First-principles data

When Cl on the Te site in LuLiSTe in P3m1 (1 in 9) is calculated with DFT-r2SCAN, the lattice constant a is 4.100 Å, the lattice constant c is 6.921 Å, the mean distance from the doped site to its 6 nearest neighbours is 2.892 Å and the change in volume per atom is -1.548 %.
When Ba on the La site in AgLa₂F₈ in C2/m (1 in 6) is calculated with DFT-r2SCAN, the lattice constant a is 7.346 Å, the lattice constant b is 11.60 Å, the lattice constant c is 4.345 Å, the mean distance from the doped site to its 8 nearest neighbours is 2.677 Å and the change in volume per atom is -8.955 %.
We ran DFT-r2SCAN on Ni₂Ru₃Rh in Pm (remark: doubtful: a missing or small moment may come from starting with too little spin, or none) and found that its lattice constant a is 2.669 Å, its lattice constant b is 4.161 Å, its lattice constant c is 6.977 Å, its density is 11.43 g/cm³, its mean distance to the nearest neighbour is 2.572 Å and its mean distance from Ru to its 12 nearest neighbours is 2.618 Å.
We ran DFT-r2SCAN on AlIn₅P₂As₄ in P3m1 and found that its lattice constant a is 4.207 Å and its lattice constant c is 20.82 Å.
We ran DFT-r2SCAN on ZrS in P4/nmm and found that its lattice constant a is 3.601 Å, its lattice constant c is 5.554 Å, its density is 5.685 g/cm³, its mean distance to the nearest neighbour is 2.619 Å and its shortest distance between two atoms is 2.619 Å. Measurements on it find a = 3.55, c = 6.31 Å (diffraction).
We ran DFT-PBEsol on MoRu3 in Cmcm and found that its lattice constant a is 5.443 Å, its lattice constant b is 9.402 Å, its lattice constant c is 4.310 Å, its density is 12.02 g/cm³, its mean distance to the nearest neighbour is 2.663 Å and its mean distance from Mo to its 12 nearest neighbours is 2.692 Å.
When AlGa₂NiRh₂Hf₃ in Cm is calculated with DFT-r2SCAN, the lattice constant a is 7.162 Å, the lattice constant b is 12.50 Å and the lattice constant c is 3.249 Å.
We ran r2SCAN+D3(BJ) on As on the Ta site in 2H-TaS₂ (1 in 8) and found that its lattice constant a is 3.348 Å, its lattice constant c is 12.12 Å, its mean distance from the doped site to its 6 nearest neighbours is 2.540 Å and its change in volume per atom is 2.024 %.